DFT results

[DFT-LDA] cubic InNiSb [F-43m, No. 216]: atomic volume = 19.1 A^3/atom
[rSCAN] tetragonal YSc2InN4 [P-42m, No. 111]: atomic volume = 15.5 A^3/atom
[vdW-DF-cx] Rb4SSe [P4/mmm], -1% biaxial strain in the (001) plane: atomic volume = 39.7 A^3/atom
[DFT (PBEsol)] tetragonal LiKMoO4 [I-4, No. 82]: atomic volume = 18.8 A^3/atom
[PBEsol+D3(BJ)] trigonal Al3N2P [P3m1, No. 156]: atomic volume = 13.0 A^3/atom
[r2SCAN+rVV10] orthorhombic Mn2Co3Al [Cmmm, No. 65], under biaxial strain of +2.25% in the (100) plane: atomic volume = 11.7 A^3/atom
[r2SCAN+rVV10] hexagonal TaRuCo [P6_3/mmc, No. 194], at 9 gigapascals: atomic volume = 13.1 A^3/atom
[MS2] tetragonal AgPt2Zn [I-4m2, No. 119]: atomic volume = 15.0 A^3/atom
[SevenNet-l3i5 (machine-learned potential)] trigonal AlBPSb [P3m1, No. 156], under biaxial strain of +2% in the (0001) plane: atomic volume = 20.2 A^3/atom
[PET-OMat-S (machine-learned potential)] Heusler ScCo2Sn, at 10 gigapascals: atomic volume = 14.0 A^3/atom; vs measured: ScCo2Sn (Fm-3m) at ambient pressure: volume = 14.81 Å³/atom (diffraction)
[PET-MAD-S 1.6 (machine-learned potential)] monoclinic BaC2 [C2/c, No. 15]: atomic volume = 23.5 A^3/atom
[SCAN+rVV10] orthorhombic CdSnPAs [I2_12_12_1, No. 24]: atomic volume = 26.6 A^3/atom
[DFT-LDA] orthorhombic ordered In0.25Ga0.5Al0.25As [Amm2, No. 38]: atomic volume = 23.5 A^3/atom
[rSCAN] tetragonal CaLaIr [I4mm, No. 107]: atomic volume = 29.0 A^3/atom
[DFT (PBEsol)] rhombohedral TiTa3Zr2N6 [R32, No. 155]: atomic volume = 10.7 A^3/atom
[r2SCAN meta-GGA] hexagonal Ba4CuAu3 [P-6m2, No. 187]: atomic volume = 40.2 A^3/atom